As measured, Cu2NiSn (Fm-3m) has a volume of 13.26 Å³/atom (diffraction). Cu2NiSn (Cmcm) was studied in MACE-MPA-0 (machine-learned potential), where its V/N equals 14 Å^3/atom.

Ti3MoCN (C2) was studied in PET-MAD-S 1.6 (machine-learned potential), where its V/N equals 13 Å^3/atom.

Ag₁₀P₂S₈ICl₃ (Cm) was studied in r²SCAN, where its V/N equals 22 Å^3/atom.

Cu₆In₃Al₂GaO₁₂ (P3̄1m) was studied in PBE, where its V/N equals 12 Å^3/atom.

Within PBEsol, Pt3CoSi4 (Cm) is found to have a V/N of 14 Å^3/atom.

Within PBE+D3(BJ), AlBNP (P-6m2) is found to have a V/N of 14 Å^3/atom.

Within GFN1-xTB (tight binding), Al4As3P (P-43m) is found to have a V/N of 22 Å^3/atom.

NbMoO₄ (P2₁/c) was studied in PET-OMat-S (machine-learned potential), where its V/N equals 11 Å^3/atom.

SnPbSi₄Ge₆ (Cm) was studied in PBEsol, where its V/N equals 24 Å^3/atom.

When Li2AgSb (F-43m) is measured, the volume is 17.83 Å³/atom (diffraction). Li₂AgSb (F4̄3m) was studied in r²SCAN, where its V/N equals 18 Å^3/atom.

In the lab, Ge (Fd-3m) shows a volume of 22.63 Å³/atom (298 K, diffraction). diamond-cubic germanium (Fd3̄m) was studied in PBE, where its V/N equals 24 Å^3/atom.

Within MACE-MPA-0 (machine-learned potential), D03 Ti₃Nb is found to have a V/N of 17 Å^3/atom.

In experiments on Te (P3221), the volume is 33.77 Å³/atom (diffraction). trigonal tellurium was studied in MACE-MPA-0+D3(BJ) (machine-learned potential) (remark: doubtful: it relaxed to a cell whose proportions differ from the given one's by over 8%), where its V/N equals 31 Å^3/atom.

As measured, Ni3Fe (Pm-3m) has a volume of 11.14 Å³/atom (diffraction). L12 Ni3Fe (Pm-3m) was studied in EAM (force field), where its V/N equals 10 Å^3/atom.

La4MnFe3Si4 (I-42m) was studied in PBEsol, where its V/N equals 19 Å^3/atom.

Within rVV10, NiO₈ICl (R3) is found to have a V/N of 14 Å^3/atom.

ZrPtS₂Se₂ (Pm) was studied in r²SCAN+D3(BJ), where its V/N equals 22 Å^3/atom.

Within PBEsol, Bi₃SbSe₂Te₄ (Cm) is found to have a V/N of 31 Å^3/atom.

InBiGaAlSb4 (I-4) was studied in MACE-MPA-0 (machine-learned potential), where its V/N equals 34 Å^3/atom.

CoGa₂ (P4/mmm) was studied in PBE, where its V/N equals 15 Å^3/atom.

ordered Hg₀.₅Zn₀.₅Te (P3m1) was studied in PBE, where its V/N equals 33 Å^3/atom.

nickel trialuminide (Pnma) was studied in PBEsol, where its V/N equals 14 Å^3/atom.

ordered V₃Sn₀.₅Si₀.₅ (Pm3̄) was studied in PBE, where its V/N equals 14 Å^3/atom.

Within SevenNet-l3i5 (machine-learned potential), Pt₁₂Pd₂Au (C2/m) is found to have a V/N of 16 Å^3/atom.

TaNbC2 (C2/m) was studied in PBEsol, where its V/N equals 11 Å^3/atom.

Within PET-OMat-S (machine-learned potential), ordered Hf₀.₅Ti₀.₅O₂ (I4₁/a) is found to have a V/N of 11 Å^3/atom.

MgSb₂ (P2₁/m) was studied in PBEsol, where its V/N equals 26 Å^3/atom.

Experiment gives Ti2N (I41/amd) a volume of 12.58 Å³/atom (diffraction). Within PBEsol, δ′-dititanium nitride (I4₁/amd) is found to have a V/N of 12 Å^3/atom.

SnGe2SiO8 (P-1) was studied in PBEsol, where its V/N equals 10 Å^3/atom.

Within MACE-MPA-0 (machine-learned potential), ordered Ta₀.₅Nb₀.₅As₂ (Cm) is found to have a V/N of 18 Å^3/atom.

Sc6MgCdC2 (Fm-3m) was studied in PBEsol, where its V/N equals 19 Å^3/atom.

L12 Au3Ni (Pm-3m) was studied in PET-OMAD-S (machine-learned potential), where its V/N equals 15 Å^3/atom.